DFT results

At the LDA level, orthorhombic RuNO₂F₆ [Cmmm] shows a largest atomic spin magnetic moment of 1.472 μ_B. At the PBEsol+SOC level, CrNiF6 [R-3] shows a largest atomic spin magnetic moment of 1.963 μ_B and a maximum magnitude of the site-projected orbital moment of 0.161 μ_B. At the vdW-DF-cx level, monoclinic MoBr₃ (molybdenum bromide) [C2/m] (fixed MoCl₃ cell) shows a largest atomic spin magnetic moment of 1.468 μ_B. According to r2SCAN, MoI3 [C2/m] has a largest atomic spin magnetic moment of 2.447 μ_B. At the PBEsol+SOC level, monoclinic Zn₂VO₄ (zinc vanadium oxide) [C2/m] shows a largest atomic spin magnetic moment of 1.005 μ_B and a maximum magnitude of the site-projected orbital moment of 0.049 μ_B. According to PBEsol, Ni₂SiO₄ spinel (-1.6% (110) biaxial strain) has a largest atomic spin magnetic moment of 1.577 μ_B, a strain energy per atom of 5.186 meV/atom and an average in-plane stress (tensile positive) of -5.686 GPa. Measurements on unstrained Ni2SiO4 (Pnma) find an ordered moment of 2.03 μB (for Ni, 2 K, neutron powder diffraction). According to HISS, rhombohedral CaNi₄O₈ (calcium nickel oxide) [R-3m] has a largest atomic spin magnetic moment of 1.749 μ_B. According to HSE06, triclinic MoN₂F₄ [P-1] (uniaxial strain ε = -1.6% along [100]) has a largest atomic spin magnetic moment of 1.214 μ_B. At the HISS level, monoclinic VF₂Cl₂ [P2/c] (under 6 GPa pressure) shows a largest atomic spin magnetic moment of 0.884 μ_B. According to HSE06, MoSSe [P21/m] (on the lattice of SnSSe) has a largest atomic spin magnetic moment of 1.789 μ_B. According to r2SCAN+D3(BJ)-ATM, triclinic Cs₃CuF₆ (cesium copper fluoride) [P-1] (under 4 GPa pressure) has a largest atomic spin magnetic moment of 1.228 μ_B. According to HSE06, rhombohedral AsCrF₆ [R-3] has a largest atomic spin magnetic moment of 2.596 μ_B. At the rev-vdW-DF2+U level, monoclinic Ag₂FeInO₄ (silver iron indium oxide) [C2/m] shows a largest atomic spin magnetic moment of 4.313 μ_B. According to HSE06, Ba2LaRuO6 [P-1] (remark: not the ground state) has a largest atomic spin magnetic moment of 1.887 μ_B. Experimentally, it has an ordered moment of 1.96 μB (powder, for Ru, neutron diffraction). According to LDA, orthorhombic GeCu₂O₄ [Fddd] (+2% (110) biaxial strain) has a largest atomic spin magnetic moment of 0.000 μ_B. In the lab, GeCu2O4 (I41/amd) shows an ordered moment of 0.89 μB (for Cu, roughly, at 2 K, by neutron diffraction, on a powder). According to PBEsol, monoclinic Cu₂NiSiO₄ [P2/m] (uniaxial strain ε = -0.8% along [001]) has a largest atomic spin magnetic moment of 1.510 μ_B, a strain energy per atom of 0.548 meV/atom and an applied uniaxial stress (σ > 0 for tension) of -2.207 GPa. At the HISS level, K₂NaCuF₆ elpasolite shows a largest atomic spin magnetic moment of 1.363 μ_B. At the rVV10 level, monoclinic SnFe₂I₆ (tin iron iodide) [C2/m] shows a largest atomic spin magnetic moment of 3.440 μ_B. According to HSE06, CoSnCl5F [P1] (at 0.5 GPa) has a largest atomic spin magnetic moment of 2.692 μ_B. At the HSE06 level, monoclinic LiReCl₆ (lithium rhenium chloride) [C2/m] shows a largest atomic spin magnetic moment of 1.423 μ_B. According to r2SCAN+rVV10, BaVF6 [R-3m] has a largest atomic spin magnetic moment of 0.838 μ_B. According to rVV10, CoFCl [P21/m] has a largest atomic spin magnetic moment of 2.551 μ_B. According to TASK, trigonal BaFeSeO₆ [P312] (fixed BaFeTeO₆ cell) (remark: doubtful) has a largest atomic spin magnetic moment of 3.686 μ_B. According to LDA, monoclinic ordered CrSe₁.₅S₀.₅ [Cm] has a largest atomic spin magnetic moment of 0.000 μ_B.